r2SCAN meta-GGA gives MgLaCuAsP [Cm] a theoretical band gap of 0.69 eV.
HSE06 hybrid DFT gives ScPtCuIn [F-43m, No. 216] a theoretical band gap of 0.00 eV.
HSE06 hybrid DFT predicts that RuAl2B2 [P4/mbm, No. 127] has a theoretical band gap of 0.00 eV.
HSE06 hybrid DFT gives RaSrCaFeS6 [F-43m, No. 216] (in the ferromagnetic phase) a theoretical band gap of 0.00 eV.
DFT (PBEsol) gives Co5Te8 [C2/m, No. 12] a theoretical band gap of 0.00 eV.
HSE12s predicts that ordered Sn0.5Si0.5P [I-42d, No. 122] has a theoretical band gap of 0.00 eV.
evGW0@r²SCAN gives I2Br [C2, No. 5] (-0.5% uniaxial deformation along [100]) (remark: doubtful: the step to a band edge, which was taken from another method's bands, may not hold here) a theoretical band gap of 2.78 eV.
DFT (PBEsol) predicts that Zn2InBi2 [I4/mmm] (on the lattice of Zn2InSb2) has a theoretical band gap of 0.00 eV.
PBEsol+DMFT predicts that V4CrMn [P4/mmm] (+1.2% biaxial strain in the (100) plane) has a theoretical band gap of 0.00 eV.
TASK predicts that TiSeS4 [P2/m] (on the lattice of ZrSeS4) has a theoretical band gap of 0.83 eV.
HSE06 hybrid DFT gives Ba2HgSe2F2 [P-4m2] a theoretical band gap of 2.14 eV.
r2SCAN meta-GGA predicts that Mn2Co3NiAu2N [Fmm2] (-1.5% biaxial strain in the (001) plane) has a theoretical band gap of 0.00 eV.
LAK gives Pb7STe6 [R-3m] (at 8 GPa) a theoretical band gap of 0.80 eV.
r2SCAN meta-GGA predicts that NpIn3 [Pm-3m, No. 221] has a theoretical band gap of 0.00 eV.
DFT-LDA predicts that Ba2ZnAsBi [P2_1/m, No. 11] has a theoretical band gap of 0.20 eV.
HSE03 gives Cu8In3Sn [R3m, No. 160] a theoretical band gap of 0.00 eV.
MS1 gives CeIrGa3 [I4mm, No. 107] a theoretical band gap of 0.00 eV.
MS-B86bl gives Sc2Ti6N [Fm-3m] (+3% uniaxial strain along [001], other dimensions held) a theoretical band gap of 0.00 eV.
PBE0 predicts that ZnTe [Pnma] has a theoretical band gap of 2.87 eV. As measured, ZnTe (F-43m) has a band gap of 2.26 eV.
DFT (PBEsol) predicts that LaLuO3 [P3m1, No. 156] (-0.8% (11-20) biaxial strain) has a theoretical band gap of 4.01 eV. When LaLuO3 (Pnma) is measured, the optical gap is 5.6 eV (at an unstated temperature, on a single crystal).
HISS gives BaAg2ZnPb [Imm2, No. 44] a theoretical band gap of 0.00 eV.
SCAN predicts that GaBN2 [P-4m2] (+1% uniaxial strain along [110]) has a theoretical band gap of 3.60 eV.
ωB97X gives In2Al4PSb5 [Cm, No. 8] (-2.4% (001) biaxial strain) a theoretical band gap of 5.31 eV.
r2SCAN meta-GGA predicts that MoCrSb4 [Cm, No. 8] has a theoretical band gap of 0.00 eV.